* orthorhombic iron carbide (Fe₃C) in Pnma, under biaxial strain of -2.4% in the (001) plane: PBEsol computed electronic band gap 0.00 eV [observed: unstrained Fe3C (Pnma): band gap 0 eV (a metal, no gap)]
* orthorhombic Co₃NiSi₂ in Amm2, in the unit cell of Co₃NiAl₂: PBEsol total magnetic moment per atom 0.42 μ_B/atom
* tetragonal La₄PbSb₂ in I4̄2d, biaxially strained by +2.4% in the (001) plane, cell otherwise fixed: SCAN (remark: doubtful: the average over energy may be far from the value at the Fermi level itself, and can even change the other way) density of states N(E) averaged over approximately EF ± 0.4 eV 0.847 states/eV per atom
* CsW2O6 in Fd-3m, -1% biaxial strain in the (001) plane: PET-OMat-S (machine-learned potential) strain energy 2.347 meV/atom, mean in-plane stress (negative in compression) -2.360 GPa
* Sb₃InSe₂Te₄, 2D slab: LDA computed electronic band gap 0.44 eV
* orthorhombic Pd₂NiSi₆ in Immm: optB88-vdW average volume per atom 15.6 A^3/atom
* BaZrAl8 in C2/m, +1.2% uniaxial strain along [010]: r2SCAN density of states N(E) averaged over approximately EF ± 0.2 eV 0.346 states/eV per atom, σ_uniaxial (tensile > 0) 0.977 GPa
* rhombohedral sodium niobate in R3c, under biaxial strain of +1.6% in the (0001) plane: PBEsol average volume per atom 12.2 A^3/atom [observed: unstrained NaNbO3 (R3c): volume 11.93 Å³/atom (84 K, diffraction)]